{"formula": "Mn6AgZnN2", "sg": "P4/mmm", "xc": "PBEsol", "near-Fermi-level density of states (DOS, window half-width ≈ 0.2 eV) [states/eV per atom]": 0.805, "spin polarization near EF [%]": -21.45, "maximum spin magnetic moment on a single atom [Bohr magnetons]": 2.734}
{"formula": "HfTiO4", "sg": "I-4m2", "xc": "LDA", "theoretical minimum direct band gap [eV]": 2.487}
{"formula": "SnSi2CGe2", "sg": "Imm2", "case": "+2.4% biaxial strain in the (100) plane", "xc": "PBE", "near-Fermi-level density of states (DOS, window half-width ≈ 0.2 eV) [states/eV per atom]": 0.032, "strain energy [meV per atom]": 13.86, "average of the two in-plane principal stresses (tension taken as positive) [GPa]": 4.601}
{"formula": "TaNbN2", "sg": "P-6m2", "case": "+4.5% axial strain in the [11-20] direction", "xc": "LDA", "near-Fermi-level density of states (DOS, window half-width ≈ 0.2 eV) [states/eV per atom]": 0.083, "strain energy [meV per atom]": 33.36, "uniaxial stress (tension positive) [GPa]": 22.39}
{"formula": "LaPd2Ge2", "sg": "I4/mmm", "case": "at 6 GPa", "xc": "r2SCAN", "theoretical Eg [eV]": 0.0, "observed": "LaPd2Ge2 (I4/mmm) at ambient pressure: band gap = 0 eV (a metal, no gap)"}
{"formula": "Ga3AlN4", "sg": "P-43m", "case": "+0.5% axial strain in the [111] direction", "xc": "rSCAN", "cell volume per atom [Å³/atom]": 11}
{"formula": "TiTa", "sg": "P-3m1", "xc": "SCAN", "theoretical Eg [eV]": 0.0}
{"formula": "h-BN", "sg": "P63/mmc", "case": "-1.6% axial strain in the [11-20] direction", "xc": "GFN1-xTB (tight binding)", "theoretical minimum direct band gap [eV]": 3.397, "observed": "BN (hexagonal (h-BN), P63/mmc): smallest direct gap = 6.45 eV (film, doped, 300 K, photocurrent excitation spectroscopy)"}